{"formula": "Cs2TaBr4I2", "sg": "I4/mmm", "xc": "r²SCAN", "calculated VBM–CBM gap [eV]": 0.0}
{"formula": "Hf3ZrS5Te3", "sg": "Pm, no. 6", "xc": "r²SCAN+D3(BJ)", "cell parameter a [angstrom]": 6.484, "cell parameter along the b axis [angstrom]": 3.754, "unit cell dimension c [angstrom]": 12.67}
{"formula": "CaPd3Au2", "sg": "R-3m, no. 166", "case": "(0001) surface, t_film = 21.0 Å", "xc": "AM05", "remark": "doubtful: it includes the strain energy of another functional's geometry", "surface energy per unit area [J/m2]": 1.2}
{"formula": "PdAuAgIn", "sg": "I-4m2", "case": "(100) surface, 6.2 Å film", "xc": "optPBE-vdW", "electronic DOS in a window of about ±0.2 eV centered on the Fermi energy [states/eV per atom]": 0.376}
{"formula": "CaCuF5", "sg": "C2/c, no. 15", "case": "Sc_{Ca} defect, 1-in-4 replacement", "xc": "GGA-PBEsol", "remark": "not the ground state", "energy of substitution [eV]": -3.1}
{"formula": "Sc6CN2", "case": "(100) slab, around 14 Å in thickness, indices relative to the ordered structure's axes, outermost Sc exchanged for Al", "xc": "GGA-PBEsol", "E_vac − EF [eV]": 4.1}
{"formula": "NiSiP2", "sg": "P3m1, no. 156", "case": "(11-20) surface, t_film = 6.9 Å", "xc": "LDA", "E_vac − EF [eV]": 5.4}
{"formula": "WCrCo2", "sg": "P4/mmm, no. 123", "case": "Ta_{W} defect, 1-in-8 replacement", "xc": "GGA-PBEsol", "electronic DOS in a window of about ±0.4 eV centered on the Fermi energy [states/eV per atom]": 0.956}
{"formula": "pyrochlore Nd2Sn2O7", "lab value": "band gap = 3.5 eV (pyrochlore), ordered moment = 1.708 μB (pyrochlore, powder, for Nd, 0.06 K, quoted from earlier experiment)", "xc": "HSE", "calculated widest gap in the density of states around EF [eV]": 4.485, "calculated HOMO-LUMO gap [eV]": 4.485, "largest atomic spin magnetic moment [μ_B]": 2.883}
{"formula": "Y3NbRu4", "sg": "P4/mmm, no. 123", "case": "Ir_{Ru} defect (8-fold site), 1-in-16 replacement", "xc": "r²SCAN", "electronic DOS in a window of about ±0.4 eV centered on the Fermi energy [states/eV per atom]": 0.445}
{"formula": "NbRu5Al4", "sg": "P4/mmm, no. 123", "case": "(1 1 0) surface, t_film = 4.3 Å", "xc": "PET-OMAD-S (machine-learned potential)", "surface energy per unit area [J/m2]": 2.4}
{"formula": "Ta7Fe6", "sg": "R-3m, no. 166", "case": "(10-11) surface, t_film = 4.2 Å", "xc": "GGA-PBEsol", "E_vac − EF [eV]": 4.2}
{"formula": "BaMgAl2Si", "sg": "Imm2", "case": "(100) surface, 9.0 Å film", "xc": "r²SCAN", "E_vac − EF [eV]": 3.0}
{"formula": "SrCa2Cu2", "sg": "Cc", "case": "neutral Cu-on-Ca antisite (3-fold site), 30-atom cell, from the pure elements", "xc": "r²SCAN", "E_form [eV]": 1.2}
{"formula": "TaSiC2", "sg": "P-4m2", "case": "neutral Si vacancy, 32-atom cell, from the pure elements", "xc": "r²SCAN", "E_form [eV]": 5.2}
{"formula": "Sc10Sb3Te3", "sg": "P-62m, no. 189", "case": "I_{Te} defect, 1-in-6 replacement", "xc": "AM05", "remark": "doubtful: it includes the strain energy of another functional's geometry", "energy of substitution [eV]": 1.5}
{"formula": "CoNi3", "sg": "P4/mmm, no. 123", "lab value": "Co0.25Ni0.75 (alloy, Fm-3m): saturation moment per atom = 0.89 μB", "xc": "optPBE-vdW", "net magnetization [μB per atom]": 0.9}
{"formula": "CoPt2Ni2", "sg": "R3m, no. 160", "case": "neutral O_{i} defect, supercell size: 35 atoms, reference: pure elements", "xc": "GGA-PBEsol", "E_form [eV]": 3.7}
{"formula": "Cs4ZnAs2", "sg": "R-3m", "case": "(11-20) surface, 9.2 Å film", "xc": "r²SCAN+SOC", "remark": "doubtful: it includes the strain energy of another functional's geometry", "surface energy per unit area [J/m2]": 0.3}
{"formula": "CdZn2O3", "sg": "Cc, no. 9", "xc": "HISS", "calculated min. direct gap [eV]": 2.580}
{"formula": "ScZn2Ga2", "sg": "I4/mmm, no. 139", "case": "(1 0 0) surface, t_film = 3.9 Å", "xc": "LDA", "remark": "doubtful: it includes the strain energy of another functional's geometry", "surface energy per unit area [J/m2]": 1.3}
{"formula": "Sn2HfSiO6", "sg": "R3, no. 146", "case": "free-standing 2D crystal, N = 2 layers", "xc": "LDA", "remark": "doubtful", "electron affinity [eV]": 2.7}
{"formula": "Na3Ba3AsSb2", "sg": "P-62m", "xc": "GGA-PBEsol", "calculated min. direct gap [eV]": 0.633}
{"formula": "VPt3S2Se6", "sg": "Pm, no. 6", "xc": "rVV10", "ΔEf [eV atom⁻¹]": -0.4}